[HSE06 hybrid DFT] Li2Zn (Cmcm): density of states within about 0.2 eV of the Fermi level = 0.358 states/eV per atom
[BEEF-vdW] orthorhombic palladium monotelluride (Cmcm): volume = 24.2 Å³/atom [lab value: PdTe (P63/mmc): volume 21.17 Å³/atom (diffraction)]
[MACE-MPA-0 (machine-learned potential)] PdCuAsO (P4/nmm): volume = 17.1 Å³/atom
[DFT-LDA] MgSiF6 (Fm-3m) (remark: without LO-TO splitting): highest zone-center phonon = 752 cm-1